Computed values

GGA-PBEsol run on monoclinic Cu3Ni3Sn2 [Pm, No. 6], -2.4% biaxial strain in the (010) plane finished: atomic volume = 12.7 Å³ per atom
CHGNet 0.3.0+D3(BJ) (machine-learned potential) run on monoclinic OsHBr2Cl4 [C2/m, No. 12], -2% biaxial strain in the (100) plane finished: atomic volume = 23.7 Å³ per atom
rev-vdW-DF2 run on monoclinic TiPtTe4 [P2/m, No. 10] finished: atomic volume = 26.6 Å³ per atom
SevenNet-l3i5 (machine-learned potential) run on La3Mg4Lu [P4/mmm] finished: atomic volume = 29.9 Å³ per atom
PET-OMat-S (machine-learned potential) run on Ba2Os3O8 [C2/m] finished: atomic volume = 15.6 Å³ per atom
r²SCAN run on trigonal HfZrSnO6 [P3m1, No. 156] finished: atomic volume = 10.9 Å³ per atom
rev-vdW-DF2 run on orthorhombic TaNb2MoS8 [Pmm2, No. 25], at 0.5 GPa finished: atomic volume = 18.8 Å³ per atom
GGA-PBEsol run on CoPdNi4 [C2/m] finished: atomic volume = 11.2 Å³ per atom
mBEEF run on trigonal Fe5Pb [P-3m1, No. 164], spins ferromagnetic finished: atomic volume = 13.6 Å³ per atom
MACE-MPA-0 (machine-learned potential) run on CoPtNi2Si4 [Pm] finished: atomic volume = 12.8 Å³ per atom
MACE-MPA-0+D3(BJ) (machine-learned potential) run on MgGa2HfO6 [R3], -1.5% uniaxial strain along [0001] finished: atomic volume = 10.5 Å³ per atom
PET-MAD-S 1.6+D3(BJ) (machine-learned potential) run on InGa7Se5S3 [P3m1], -1.5% biaxial strain in the (0001) plane finished: atomic volume = 23.3 Å³ per atom
r²SCAN run on Ni2Al [I4/mmm] finished: atomic volume = 11.3 Å³ per atom
GGA-PBEsol run on rhombohedral NiAgCu5 [R3m, No. 160] finished: atomic volume = 12.0 Å³ per atom
MS-PBEl run on wurtzite InSb finished: atomic volume = 35.5 Å³ per atom [expt.: InSb (F-43m): volume 34.12 Å³/atom (diffraction)]
r²SCAN run on tetragonal Ag2F3 [P4/mmm, No. 123] finished: atomic volume = 17.6 Å³ per atom
PET-MAD-S 1.6 (machine-learned potential) run on orthorhombic BaAg2SiO3Se [Cmm2, No. 35], -1% biaxial strain in the (100) plane finished: atomic volume = 17.6 Å³ per atom
GGA-PBEsol run on LaTaN2O [Fmmm] finished: atomic volume = 12.9 Å³ per atom
PET-OMat-S (machine-learned potential) run on tetragonal MnPt7 [I4/mmm, No. 139] finished: atomic volume = 15.4 Å³ per atom
HSE12s run on tetragonal TiIr2Ga [I4/mmm, No. 139], -3% uniaxial strain along [001] finished: atomic volume = 13.9 Å³ per atom
PET-OMat-S (machine-learned potential) run on Pt7Ni5 [Pmm2] finished: atomic volume = 13.8 Å³ per atom
GGA-PBEsol run on rhombohedral Co2Pt2Ni3 [R-3m, No. 166], -2.4% uniaxial strain along [1-100] finished: atomic volume = 12.0 Å³ per atom
HSE03 run on TiWN [P4/nmm] finished: atomic volume = 11.8 Å³ per atom
r²SCAN run on monoclinic RhCu4Al5 [C2/m, No. 12], +1.5% biaxial strain in the (010) plane finished: atomic volume = 14.2 Å³ per atom